Calculated properties

[RPBE] zinc-blende BeSe: volume per atom = 17.8 Å³ per atom
[r2SCAN0] low-BaSi2O5 (remark: of the electrons alone, at long wavelengths): optical index n = 1.58, birefringence = 0.0242; vs experiment: refractive index 1.617 (sanbornite (β, orthorhombic), at 589 nm, single value for biaxial crystal)
[vdW-DF-cx] B2 TmZn: c33 = 101 GPa, c44 = 50.9 GPa, c66 = 50.9 GPa; vs experiment: C44 52.2 GPa (300 K)
[hybrid DFT (HSE06)] orthorhombic Ag2CrO4: calculated direct band gap = 2.97 eV
[r2SCAN+rVV10] Lu [P63/mmc]: cohesive energy = 4.59 eV per atom; vs experiment: cohesive energy 102.2 kcal/mol
[PBE0] O3-LiVO2: volume per atom = 8.9 Å³ per atom
[MACE-MPA-0 (a learned potential that was trained on PBE), at its own relaxed structure and not DFT's] Heusler Pd2HfAl: formation energy from the elements = -0.83 eV per atom
[rev-vdW-DF2] Heusler Co2FeGa: total magnetic moment per atom = 1.25 μB/atom; vs experiment: saturation moment per atom 1.29 μB (at 4.2 or 5 K)
[B3LYP] BaMn2As2 [I4/mmm], on the r2SCAN structure: calculated bandgap = 1.53 eV; vs experiment: band gap 0.86 eV (single crystal, infrared transmission)
[r2SCAN0] wolframite InTaO4 [P2/c]: formation energy from the elements = -2.67 eV per atom
[rVV10] 1T-ZrS2 [P-3m1]: lattice parameter a = 3.705 Å, c = 5.823 Å; vs experiment: a = 3.69 Å (CdI2 type)
[HSEsol] rock-salt EuSe: c33 = 120 GPa, c44 = 23.6 GPa, c66 = 23.6 GPa; vs experiment: C44 22.8 GPa (cubic, 77 K)
[r2SCANh] columbite-type MgNb2O6: lattice parameter a = 14.187 Å, b lattice parameter = 5.696 Å, c = 5.015 Å; vs experiment: a = 14.188, b = 5.7, c = 5.033 Å (diffraction, on the paper's own axes)
[DD-RSH-CAM with spin-orbit coupling] NaYTe4O10 [P42/nbc], on the r2SCAN structure: calculated direct band gap = 5.85 eV
[r2SCAN+rVV10] hexagonal CuS: volume per atom = 16.6 Å³ per atom; vs experiment: volume 17.01 Å³/atom (diffraction)
[PBE0] LaPO4 [P21/c]: K0 = 112 GPa; vs experiment: bulk modulus 117 GPa (polycrystal)